RuSe2 (P42/mnm) / WC+SOC / electronic DOS in a window of about ±0.2 eV centered on the Fermi energy: 0.465 states/eV per atom
Fe₃Pt (#123), at the lattice parameters of Fe₃Co / PBEsol / electronic DOS in a window of about ±0.2 eV centered on the Fermi energy: 1.145 states/eV per atom / mean Fermi velocity ⟨v_F⟩: 2.919 10⁵ m/s / spin polarisation near the Fermi level: -37.45 % / largest local spin magnetic moment μ_spin: 2.480 μB [experiment: unstrained Fe3Pt (Pm-3m): ordered moment = 2.7 μB (for Fe)]
fcc Re / rev-vdW-DF2 / electronic DOS in a window of about ±0.2 eV centered on the Fermi energy: 0.877 states/eV per atom / mean Fermi velocity ⟨v_F⟩: 7.238 10⁵ m/s
ordered EuCd₀.₅Zn₀.₅ (#123), at 1 gigapascals / LDA (VWN) (remark: doubtful) / electronic DOS in a window of about ±0.2 eV centered on the Fermi energy: 1.274 states/eV per atom / mean Fermi velocity ⟨v_F⟩: 2.314 10⁵ m/s / spin polarisation near the Fermi level: 61.77 %
Al₂CoCu (#123), at the lattice parameters of Ti₂CoCu / WC / electronic DOS in a window of about ±0.2 eV centered on the Fermi energy: 0.395 states/eV per atom / mean Fermi velocity ⟨v_F⟩: 5.484 10⁵ m/s / spin polarisation near the Fermi level: -0.60 % / largest local spin magnetic moment μ_spin: 0.497 μB
SmCo₂Ge₂ (#139), -1.6% isotropic strain within the (001) plane / PBEsol / electronic DOS in a window of about ±0.2 eV centered on the Fermi energy: 1.933 states/eV per atom / spin polarisation near the Fermi level: 74.62 % / largest local spin magnetic moment μ_spin: 5.374 μB / ΔE vs. the undeformed cell: 5.450 meV/atom / mean in-plane normal stress in the tension-positive convention: -3.369 GPa
Cr₄ZnSnC₂ (#187), at the lattice parameters of Cr₄ZnGeC₂ / PBEsol / electronic DOS in a window of about ±0.2 eV centered on the Fermi energy: 0.921 states/eV per atom / spin polarisation near the Fermi level: 1.24 % / largest local spin magnetic moment μ_spin: 0.061 μB
NiCu2 (I4/mmm) / LDA / electronic DOS in a window of about ±0.2 eV centered on the Fermi energy: 0.663 states/eV per atom / mean Fermi velocity ⟨v_F⟩: 4.510 10⁵ m/s
MoReS4, sheet, -0.8% biaxial strain in its plane / r²SCAN (remark: doubtful: the average over energy may be far from the value at the Fermi level itself, and can even change the other way) / electronic DOS in a window of about ±0.2 eV centered on the Fermi energy: 0.492 states/eV per atom
AlGa₃N₂AsP (#8) / PBE / electronic DOS in a window of about ±0.2 eV centered on the Fermi energy: 0.024 states/eV per atom
CsCl-type LaZn / PBE / electronic DOS in a window of about ±0.2 eV centered on the Fermi energy: 1.068 states/eV per atom / mean Fermi velocity ⟨v_F⟩: 3.963 10⁵ m/s
TiNbCl6 (Fm-3m) / WC / electronic DOS in a window of about ±0.2 eV centered on the Fermi energy: 0.605 states/eV per atom
HfTe₂ (#164) / LDA / electronic DOS in a window of about ±0.2 eV centered on the Fermi energy: 0.303 states/eV per atom / mean Fermi velocity ⟨v_F⟩: 5.529 10⁵ m/s
AlB2-type MgB2 (P6/mmm) / PBE / electronic DOS in a window of about ±0.2 eV centered on the Fermi energy: 0.235 states/eV per atom / mean Fermi velocity ⟨v_F⟩: 8.336 10⁵ m/s / polarization-averaged intraband plasma energy: 7.045 eV / intraband plasma energy for polarisation parallel to the basal plane: 7.165 eV / intraband plasma frequency ω_p (E ∥ c): 6.798 eV / ρ_0λ averaged over transport directions: 9.061 10⁻¹⁶ Ω m² [experiment: plasma energy = 6.3 eV (in the basal plane, 295 K, ellipsometry and reflectivity), plasma energy = 6.3 eV (roughly, along c, from the spectral weight below 1.7 eV, at room temperature, by ellipsometry and reflectivity, on a single crystal)]
TaRuCoAl (#99), at 2 gigapascals / PBEsol / electronic DOS in a window of about ±0.2 eV centered on the Fermi energy: 0.568 states/eV per atom / mean Fermi velocity ⟨v_F⟩: 3.319 10⁵ m/s
MnRuCo2Pb2 (P-3m1) / LDA / electronic DOS in a window of about ±0.2 eV centered on the Fermi energy: 0.585 states/eV per atom / spin polarisation near the Fermi level: 33.08 % / largest local spin magnetic moment μ_spin: 3.345 μB